Calculated properties

| Formula | Symmetry | Method | Static εr | experimental value |
|---|---|---|---|---|
| wakefieldite (yttrium vanadate) | - | r²SCAN+D3 | 11.0 | static permittivity 11.03 (polycrystal, microwave TE01δ resonator) |
| NaCl-type strontia | - | r²SCAN+D3 | 16.4 | static permittivity 13.3 (273 K, dielectric measurement at 2 MHz) |
| sphalerite zinc telluride | - | r²SCAN0 | 9.6 | static permittivity 10.4 (cubic, 300 K) |
| ZnTa2O6 | P42/mnm | r²SCANh | 37.8 | ZnTa2O6 (Pbcn): static permittivity 38 (ceramic, microwave frequency) |
| Ruddlesden-Popper Sr2TiO4 | I4/mmm | PBE+D3 | 69.3 | static permittivity 50 |
| perovskite BaZrS3 | Pnma | r²SCAN+D4 | 66.4 | static permittivity 80 (distorted perovskite (GdFeO3 type), single crystal, impedance spectroscopy) |
| Ca₂ZnSi₂O₇ | No. 113 | HSE06 | 11.7 | static permittivity 11 (polycrystal, microwave measurement) |
| chalcopyrite zinc tin diphosphide | No. 122 | PBEsol | 14.7 | static permittivity 10 (chalcopyrite, 300 K) |
| monocalcium gallate | No. 33 | PBE0 | 11.0 | CaGa2O4 (phase not stated): static permittivity 10.6 (ceramic, microwave frequency, sintered at 1275 C) |
| BaGd2CuO5 | Pnma | r²SCAN+U, with HSE06's ε∞ | 19.5 | static permittivity 16 (ceramic, microwave frequency) |
| cubic scandium trifluoride | - | r²SCAN | 7.3 | - |
| yttrium indate | No. 185 | HSEsol | 12.1 | static permittivity 10 (hexagonal, 298 K, impedance analysis) |